Calculated properties

NaMnSb [P4/nmm], -1.5% uniaxial strain parallel to [100]
functional: B3LYP
largest normal-mode wavenumber at the simulation cell's Brillouin-zone center: 199.6 1/cm
largest atomic spin magnetic moment: 4.508 Bohr magnetons
E$_{strain}$: 1.047 meV per atom
axial stress under uniaxial loading (tensile positive): -0.815 GPa
measured: unstrained NaMnSb (P4/nmm): ordered moment = 4.08 μB (powder, for Mn, 24 K, neutron diffraction)

KMg$_{2}$Cd$_{2}$As$_{3}$ [R$\bar{3}$m]
functional: r2SCAN+D4+SOC
theoretical E$_{gap}$: 0.56 eV

Cs$_{2}$H$_{2}$SSe [Pm]
functional: optB88-vdW
remark: doubtful: it relaxed to a cell whose proportions differ from the given one's by over 8%
ΔE$_{f}$: -0.99 eV per atom

InGaP$_{2}$O$_{8}$ [C2]
functional: PET-OMat-S (machine-learned potential)
modulus of rigidity (Hill average): 18.06 GPa
isotropic Young's modulus in the Voigt–Reuss–Hill (VRH) scheme: 38.93 GPa
Poisson's ratio (Voigt–Reuss–Hill average): 0.078
polycrystalline longitudinal sound velocity: 3.482 km/s
aggregate shear-wave velocity V$_{S}$: 2.356 km/s
Debye temperature from elastic constants: 304.1 K